DFT results

* monoclinic CoBaS$_{2}$O$_{8}$ [C2/m]: PET-OMat-S (machine-learned potential) cell volume per atom 14.6 Å^3/atom
* orthorhombic CuAgLa$_{2}$ [Pmn2$_{1}$]: DFT (PBEsol) cell volume per atom 25.5 Å^3/atom
* Mg2InN [P63/mmc]: PET-OMAD-S (machine-learned potential) cell volume per atom 16.6 Å^3/atom
* hexagonal InLa$_{6}$Ge$_{2}$ [P$\bar{6}$2m]: HSE06 hybrid DFT cell volume per atom 31.1 Å^3/atom
* monoclinic W$_{3}$Ta$_{2}$S$_{10}$ [Cm]: r²SCAN+D3(BJ) cell volume per atom 18.4 Å^3/atom
* HfZrMoIr [F-43m]: HSE06 hybrid DFT cell volume per atom 17.6 Å^3/atom
* monoclinic Nb$_{2}$PdTe$_{5}$Se [Cm]: rVV10 cell volume per atom 27.5 Å^3/atom
* triclinic Co$_{2}$La$_{2}$B$_{3}$C [P1]: MACE-MPA-0 (machine-learned potential) cell volume per atom 14.3 Å^3/atom
* yttrium aluminium monoclinic (Al$_{2}$Y$_{4}$O$_{9}$): r2SCAN meta-GGA cell volume per atom 13.6 Å^3/atom; vs measured: volume = 13.60 Å³/atom (293 K, diffraction)
* orthorhombic Rh$_{5}$Si$_{3}$ [Pbam]: HSE06 hybrid DFT cell volume per atom 13.0 Å^3/atom
* Pt2S3Se [P21/m]: r²SCAN+D3(BJ) cell volume per atom 19.4 Å^3/atom
* tetragonal AlZnPdRh [P4mm]: PET-MAD-S 1.6 (machine-learned potential) cell volume per atom 13.7 Å^3/atom
* monoclinic TlCsF$_{2}$ [C2/m]: DFT (PBEsol) cell volume per atom 24.1 Å^3/atom
* monoclinic SnPt$_{4}$Zr$_{4}$GeSi$_{2}$ [Pm]: PET-MAD-S 1.6 (machine-learned potential) cell volume per atom 19.8 Å^3/atom
* triclinic Pd$_{4}$Pt$_{2}$Fe$_{4}$CrMn [P$\bar{1}$]: DFT (PBEsol) cell volume per atom 13.5 Å^3/atom
* monoclinic Si$_{2}$PN [P2/m]: HSE06 hybrid DFT cell volume per atom 16.3 Å^3/atom
* monoclinic InS$_{2}$ [C2/m]: HSE06+D3(BJ) cell volume per atom 21.8 Å^3/atom
* tetragonal SrLiSb [P4/nmm]: MS0 cell volume per atom 27.9 Å^3/atom; vs measured: SrLiSb (Pnma): volume = 27.29 Å³/atom (diffraction)
* tetragonal Nb$_{2}$Ti$_{2}$CN$_{3}$ [P4mm]: PET-OMat-S (machine-learned potential) cell volume per atom 10.5 Å^3/atom
* tetragonal Pd$_{4}$Pt$_{4}$Mg [I4/mmm]: EAM (force field) cell volume per atom 15.2 Å^3/atom
* tetragonal V$_{4}$Mn$_{5}$Ti$_{3}$Zr$_{4}$ [I4mm]: MACE-MPA-0 (machine-learned potential) cell volume per atom 15.4 Å^3/atom
* rhombohedral ordered ZrW$_{0.5}$Mo$_{1.5}$ [R$\bar{3}$m]: r2SCAN meta-GGA cell volume per atom 18.4 Å^3/atom
* Ta4Mo3WN4 [I4mm]: DFT (PBEsol) cell volume per atom 12.2 Å^3/atom
* triclinic Pd$_{2}$Si$_{5}$GeP$_{4}$ [P1]: PET-MAD-S 1.6 (machine-learned potential) cell volume per atom 17.4 Å^3/atom
* Ba6Os2N6O [R-3]: DFT (PBEsol) cell volume per atom 20.8 Å^3/atom
* stannite CdCu$_{2}$GeSe$_{4}$ [I$\bar{4}$2m]: PET-MAD-S 1.6 (machine-learned potential) cell volume per atom 23.2 Å^3/atom
* tetragonal RuCo$_{2}$Ir$_{12}$ [I4/m]: DFT (PBEsol) cell volume per atom 13.6 Å^3/atom
* hexagonal Cu$_{2}$Co [P$\bar{6}$m2]: DFT (PBEsol) cell volume per atom 11.0 Å^3/atom
* monoclinic Mo$_{2}$V$_{2}$C$_{3}$ [C2/m]: r2SCAN meta-GGA cell volume per atom 10.6 Å^3/atom
* Ba4Mo2S7O [C2/m]: r2SCAN meta-GGA cell volume per atom 23.8 Å^3/atom
* monoclinic CuBr$_{2}$ [C2/m]: rev-vdW-DF2 cell volume per atom 24.7 Å^3/atom; vs measured: volume = 25.58 Å³/atom (293 K, diffraction)
* SrAlSiH [P3m1]: MACE-MPA-0 (machine-learned potential) cell volume per atom 18.9 Å^3/atom